TiTaAg2 in P-6m2 by PBEsol (remark: without LO-TO splitting) -> highest-frequency Γ mode without LO–TO splitting 220 1/cm
fluorite-type lutetium dihydride in Fm-3m by PBEsol -> atomic volume 10.2 Å3/atom [measured: volume = 10.62 Å³/atom (diffraction)]
HP3-silicon(IV) sulfide, lattice fixed to that of GeS2 by HSE06@PBE -> computed bandgap 4.30 eV
L12 Cu3Pd by PET-OMAD-S (machine-learned potential) -> transverse sound velocity vt of the polycrystalline aggregate 2.348 km s⁻¹, Debye temperature ΘD from the average sound velocity 341.2 K [measured: Cu3Pd (Fm-3m): Debye temperature = 323 K (calorimetric, disordered)]
NiB in Cmcm, at 12 GPa by PBEsol -> N(E) within ~0.2 eV of EF 0.267 states/eV per atom, average electron speed at the Fermi level 4.985 10⁵ m/s, free-carrier plasma energy averaged over all directions 5.085 eV, ⟨ρλ⟩ (orientational average) 10.62 10⁻¹⁶ Ω m²
AlBAs2 in R3m, at 5 GPa by PBEsol (remark: doubtful) -> lattice thermal conductivity κL along c at 300 K 44.31 W/(m K)
HfSiSe4 in I41/amd by PBEsol -> computed min. direct gap 0.888 eV
BaMg2Si2 in I4/mmm by PBEsol (remark: without LO-TO splitting) -> highest-frequency Γ mode without LO–TO splitting 364 1/cm
gamma-cuprous iodide by vdW-DF -> atomic volume 31.4 Å3/atom [measured: volume = 27.74 Å³/atom (diffraction)]
PtAg in P4/mmm by PBEsol -> ⟨ρλ⟩ (orientational average) 8.191 10⁻¹⁶ Ω m², basal-plane ρλ 6.707 10⁻¹⁶ Ω m², out-of-plane (c-axis) ρλ product 14.69 10⁻¹⁶ Ω m², Poisson's ratio (Voigt–Reuss–Hill average) 0.381, polycrystalline longitudinal sound velocity 4.018 km s⁻¹, transverse sound velocity vt of the polycrystalline aggregate 1.765 km s⁻¹
ordered Sc0.25In0.25Al0.5N in P4mm by PBEsol -> atomic volume 10.3 Å3/atom
TiHfCP in P4/mmm by PBE -> formation energy from the elements -0.73 eV/atom